Q: What does SevenNet-0 (machine-learned potential) give for Ni$_{2}$CuIn$_{4}$ in #166?
A: The mean atomic volume is 19.0 Å3/atom.

Task: estimate the N12 result for Ti2PtSiGe in I4/m.
Answer: mean atomic volume 14.8 Å3/atom

Task: estimate the DFT (PBEsol) result for φ-AgIn$_{2}$ (uniaxial strain ∥ [110]: +0.5%).
Answer: mean atomic volume 21.8 Å3/atom
In the lab, unstrained AgIn2 (I4/mcm) shows a volume of 22.17 Å³/atom (diffraction).

Q: What does DFT (PBEsol) give for V6SnGe in Pm-3?
A: The mean atomic volume is 13.9 Å3/atom.

Task: estimate the HSE06 hybrid DFT result for Li$_{7}$Cu in #65 (remark: doubtful: it relaxed to a cell whose proportions differ from the given one's by over 8%).
Answer: mean atomic volume 18.2 Å3/atom

Q: What does DFT (PBEsol) give for Ga$_{5}$NAs$_{3}$Sb in #160?
A: The mean atomic volume is 21.5 Å3/atom.

Task: estimate the rev-vdW-DF2 result for WTiSSe$_{3}$ in #12 (under 1.5 GPa).
Answer: mean atomic volume 19.9 Å3/atom

Q: What does MACE-MPA-0 (machine-learned potential) give for In$_{4}$BiAs$_{2}$Sb in #21 (P-4m2-ordered)?
A: The mean atomic volume is 33.8 Å3/atom.

Q: What does SevenNet-0 (machine-learned potential) give for CaMg$_{2}$AgSi in #107?
A: The mean atomic volume is 22.7 Å3/atom.

Q: What does DFT (PBEsol) give for CoRh$_{3}$Bi$_{4}$P$_{4}$ in #1 ((100) biaxial strain, ε = -3%)?
A: The mean atomic volume is 18.0 Å3/atom.

Q: What does r2SCAN+rVV10 give for Kr in #225?
A: The mean atomic volume is 43.5 Å3/atom.

Task: estimate the r2SCAN meta-GGA result for MgCd$_{4}$S$_{4}$Te in #160 (uniaxial strain ∥ [0001]: +2.4%).
Answer: mean atomic volume 26.9 Å3/atom

Task: estimate the r2SCAN+rVV10 result for Bi3S4 in R-3m.
Answer: mean atomic volume 26.2 Å3/atom

Task: estimate the PET-OMAD-S (machine-learned potential) result for monoclinic BaBiO$_{3}$ in #12 ((001) biaxial strain, ε = +1.5%).
Answer: mean atomic volume 16.7 Å3/atom
In experiments on unstrained BaBiO3 (C2/m), the volume is 16.42 Å³/atom (diffraction).

Task: estimate the HSE06 hybrid DFT result for BaSrLiRuO6 in F-43m.
Answer: mean atomic volume 12.4 Å3/atom

Q: What does MS1 give for Ba$_{5}$As$_{2}$OSe in #123?
A: The mean atomic volume is 35.0 Å3/atom.

Task: estimate the r2SCAN0 result for BaCuPO4 in I-4.
Answer: mean atomic volume 16.5 Å3/atom

Task: estimate the DFT-LDA result for U$_{2}$Ru$_{2}$Ga in #127.
Answer: mean atomic volume 17.8 Å3/atom

Q: What does r2SCAN+SOC give for AuZnGa$_{2}$ in #63?
A: The mean atomic volume is 17.3 Å3/atom.

Q: What does MACE-MPA-0 (machine-learned potential) give for YV2Ru3 in P4/mmm (at 12 GPa)?
A: The mean atomic volume is 14.9 Å3/atom.

Q: What does rVV10 give for C$_{26}$H$_{10}$F$_{4}$S$_{4}$ in #14 (under 2 GPa)?
A: The mean atomic volume is 10.2 Å3/atom.
In the lab, C26H10F4S4 (P21/c) at ambient pressure shows a volume of 11.46 Å³/atom (113 K, diffraction).

Task: estimate the DFT-LDA result for LiCoC$_{4}$O$_{4}$ in #215 (under 6 GPa).
Answer: mean atomic volume 14.9 Å3/atom

Q: What does r2SCAN meta-GGA give for GeSi$_{5}$ in #13?
A: The mean atomic volume is 20.5 Å3/atom.

Task: estimate the DFT (PBEsol) result for CaCu$_{4}$In$_{2}$Sn in #166.
Answer: mean atomic volume 18.9 Å3/atom